DFT results

C4H6O5N6 in P21
functional: r2SCAN+rVV10
depth of the hole polaron level: 0.93 eV
EST(h⁺): 0.332 eV

Nb5Bi in C2/m
functional: DFT-r2SCAN
V/N: 19.0 Å3/atom

MnNi4Ga3 in P4/mmm
functional: DFT-r2SCAN
formation energy per atom: -0.36 eV/atom

Ti3Ge in I-4, (110) surface
functional: the study of adsorption in BEEF-vdW (on RPBE's structures)
σ_BEEF-vdW(ΔE_ads(O)): 0.26 eV

Er6MnBi2 in P-62m, (10-10) slab
functional: DFT-r2SCAN
work function Φ: 3.35 eV

Sc2Se3 in Fddd
functional: the study of doping limits (r2SCAN, against HSE06's band edges)
n-type Fermi-level limit below EC: -0.74 eV
p-type doping limit above the VBM: 0.16 eV
lesser of the p-type doping limit above EV and the n-type doping limit below EC: -0.74 eV

Ba2MoO4 in I4/mmm, no spin
functional: DFT-r2SCAN
mass density: 6.65 g/cm³
atomization energy per atom: 5.68 eV/atom
D(EF): 0.375 per eV per atom

Cu2SiSe3 in Imm2, (0 1 0) slab, slab: large
functional: the study of adsorption in BEEF-vdW (on RPBE's structures)
σ_BEEF-vdW(ΔE_ads(H)): 0.06 eV

CuNi2Te4 in Fd-3m
functional: DFT-r2SCAN
formation energy per atom: -0.19 eV/atom

BaSr3Ti4O12 in I4mm, Zn at an interstitial site
functional: the study of a defect (r2SCAN, against HSE06's band edges)
formation energy of the defect with the Fermi level at mid-gap, under growth conditions that favour it: 1.70 eV
energy to form the interstitial from its elemental reservoir at a mid-gap Fermi level: 1.70 eV

enstatite (MgSiO3)
functional: DFT-r2SCAN
V/N: 10.4 Å3/atom
lab value: volume 10.39 Å³/atom (diffraction)

Ca4As2Te in I-42d, (1 0 0) slab
functional: r2SCAN+rVV10
ionization potential (IP): 4.32 eV

Mg4Se3S in R3m
functional: r2SCAN+rVV10
formation energy per atom: -1.49 eV/atom

ScSi3 in Cmcm, native Si interstitial
functional: DFT-r2SCAN
binding energy (BE) of one additional Si atom: 0.12 eV
volume occupied by a single inserted Si atom: 13.5 Å³
net spin moment change of the simulation cell after inserting one silicon atom: 0.00 Bohr magnetons

Au2Al2TeSe3 in C2
functional: r2SCAN+rVV10
formation energy per atom: -0.48 eV/atom

RuN2 in Pnnm, isolated Pt solute atom
functional: DFT-r2SCAN
solution energy of Pt: 0.63 eV
Pt solution enthalpy at saturation: 0.70 eV
misfit volume of Pt: 1.2 Å³

Zr2AlN MAX phase, (10-10) slab
functional: DFT-PBEsol
E_surf: 1.74 J/m2

BiIn4Se3 in I4/mmm
functional: r2SCAN+rVV10
V/N: 26.1 Å3/atom

BaTi6O13 in P-1
functional: DFT-r2SCAN
r2SCAN electronic dielectric constant: 5.62

Pd4Cu5Ge in P-1
functional: DFT-r2SCAN
V/N: 13.2 Å3/atom

PdCu6 in R-3m, (11-20) slab
functional: DFT-r2SCAN
work function Φ: 4.73 eV

Ta3N5 in Cmcm, neutral N vacancy defect, in the nitrogen-rich limit
functional: DFT-r2SCAN
formation energy: 2.91 eV

Ti2NbC2 in C2/c, (1 3 1) slab
functional: DFT-r2SCAN
E_surf: 2.05 J/m2

La5Al9 in R-3m
functional: DFT-r2SCAN
remark: the magnetic order is undecided
site magnetic moment (max.): 0.16 Bohr magnetons
magnetization: 0.02 T
absolute spin polarisation at the Fermi level: 14 %